Computed values

HSE06 predicts that a neutral P vacancy (site 1 of 2) in KNaMg2P2 in P4mm (24-atom cell) has a calculated ε(lowest unoccupied) − ε(highest occupied) of 0.000 eV. HSE06 predicts that a (001)-oriented BaY3Ru surface in Pmma (6.6 Å film) (remark: doubtful: it includes the strain energy of another functional's geometry) has a surface formation energy of 0.5 J/m^2. rev-vdW-DF2 gives Ge substituting for Mo in 2H-MoTe2 in P63/mmc (1 in 8) (remark: doubtful: the moment doesn't fit the electron count, so bands are partly filled on this k-mesh) a total spin moment per cell of 0.731 Bohr magnetons and a largest on-site spin moment of 0.180 Bohr magnetons. r2SCAN predicts that the V_Hf^0 defect in Hf4CuS8 in I-4m2 (26-atom cell, from the pure elements) has an E_form of 6.3 eV. PET-OMat-S (machine-learned potential) predicts that the Si_Fe defect in hcp Fe in P63/mmc (1 in 36) has an energy of substitution of -0.9 eV. HSE06 gives a (110)-oriented Au2CuSn3 surface in Cmcm (8.3 Å film) a calculated energy gap of 0.0 eV. PBEsol predicts that the Co_Y^0 defect in YCoGe in P4/nmm (24-atom cell, from the pure elements) has an E_form of 3.0 eV. r2SCAN gives Hg3Zn2Te5 in C2 a hole conductivity effective mass (directional harmonic mean) of 0.082 m0. HSE12 gives the Zn_Pd^0 defect in SrPdNiZn in R3m (32-atom cell) an electronic density of states near the Fermi level (within about 0.4 eV) of 0.327 states/eV per atom. TM predicts that the Se_O defect (site 1 of 2) in MoO2 in R3m (1 in 24) (remark: doubtful: it includes the strain energy of another functional's geometry) has an energy of substitution of 2.4 eV. r2SCAN predicts that the In_i^0 defect in HfZr6In in P4/mmm (32-atom cell) has an electronic density of states near the Fermi level (within about 0.4 eV) of 1.071 states/eV per atom. PBEsol predicts that a (010) surface slab of MgZrNi2 (about 10 Å thick (on the ordered crystal's own axes), with Zn for the outermost Mg) has an electronic density of states near the Fermi level (within about 0.2 eV) of 0.797 states/eV per atom. PBEsol predicts that the Ir_V defect in trirutile WV2O6 (1 in 8) has an energy of substitution of 4.5 eV. PET-OMat-S+D3(BJ) (machine-learned potential) predicts that Zn4Sn3GeN8 in P1 has a B_0 of 145 GPa. SevenNet-l3i5 (machine-learned potential) gives Zn4In4GaGe3 in P1 (remark: doubtful: it relaxed to a cell whose proportions differ from the given one's by over 8%) a v_t (polycrystal) of 1.071 km s⁻¹ and a Debye temperature derived from elastic moduli of 131.1 K. r2SCAN predicts that Zr2GeSiO8 in P2/m has a hole conductivity effective mass (directional harmonic mean) of 1.761 m0 and a maximum zone-centre phonon frequency ω_max of the modelled cell of 866.1 1/cm. r2SCAN+SOC gives a (10-10)-oriented Mg3Ru2PtSn3 surface in P-62m (12.9 Å film) a workfunction of 4.1 eV. r2SCAN predicts that the V_Sr^0 defect in SrAg6As2 in P4/mmm (36-atom cell) has an average outward relaxation of the first-neighbor shell around the defect of -0.037 Å and a largest host-atom relaxation distance of 0.056 Å. HSE06 predicts that Pt-site vanadium in CuPtF6 in P-1 (1 in 6) (remark: doubtful: the result may owe much to the strain of another method's geometry) has a calculated widest DOS gap near the Fermi level E_F of 1.764 eV and a calculated ε(lowest unoccupied) − ε(highest occupied) of 1.330 eV. r2SCAN+D3(BJ)-ATM gives the V_In^0 defect (14-fold site) in Rh2In5 in C2/m (28-atom cell) an electronic density of states near the Fermi level (within about 0.4 eV) of 0.321 states/eV per atom. rev-vdW-DF2 predicts that Pd2Se3S in P-3m1 has an electronic density of states near the Fermi level (within about 0.4 eV) of 0.380 states/eV per atom. HSE06 gives K5PdO2I in P4/mmm a calculated widest DOS gap near the Fermi level E_F of 1.567 eV and a calculated ε(lowest unoccupied) − ε(highest occupied) of 1.567 eV. HSE06 gives K2PtH4 in P42/mnm a unit-cell edge length a of 5.619 Å, a cell length c of 8.210 Å, a density ρ of 3.553 g/cm3, a mean nearest-neighbour distance of 1.988 Å and a shortest interatomic distance of 1.648 Å. In the lab, it shows a = 5.582, c = 8.085 Å (diffraction). HISS predicts that Ru3PtNi3Ge4 in P3m1 has an electronic density of states near the Fermi level (within about 0.4 eV) of 0.470 states/eV per atom.